Calculated properties

1. gray tin (tin): PET-OMat-S (machine-learned potential) volume per atom 36.8 Å^3/atom; vs experimental value: volume 34.19 Å³/atom (diffraction)
2. BaSr2CaTe4 (space group Cmmm, orthorhombic): PET-OMat-S (machine-learned potential) formation energy from the elements -1.73 eV/atom
3. Fe3InSn2 (space group P6/mmm, hexagonal): HSE12s (remark: not the ground state; doubtful) volume per atom 20.1 Å^3/atom
4. GaAl4N2P3 (space group I-4m2): vdW-DF2 (remark: doubtful: the gap is so narrow that the bands may be inverted) directionally averaged hole effective mass (harmonic mean) 0.294 m0
5. KLiPdCl6 (space group P312, trigonal), -2.4% biaxial strain in the (11-20) plane: GGA-PBEsol calculated minimum direct band gap 1.545 eV
6. CdBeSSe (space group Pmn21): WC calculated bandgap 1.81 eV
7. BaLa2SnO6 (space group R3, rhombohedral), on the lattice of SrLa2SnO6: HSEsol+SOC lowest q = 0 optical phonon frequency ν_opt (minus sign if imaginary) 104.4 cm^-1
8. NaRhTe2 (space group R-3m): r2SCAN+D3(BJ)-ATM volume per atom 24.9 Å^3/atom
9. Cr2In (space group I4/mmm, tetragonal): GAM volume per atom 14.6 Å^3/atom
10. Ca2NiN2 (space group I4/mmm, tetragonal): PBE0 calculated bandgap 3.21 eV
11. Al3PN2 (space group P3m1): GGA-PBEsol calculated bandgap 0.00 eV
12. SrTlO6I (space group P312, trigonal): r2SCAN+D3(BJ)-ATM ε(0) 11.1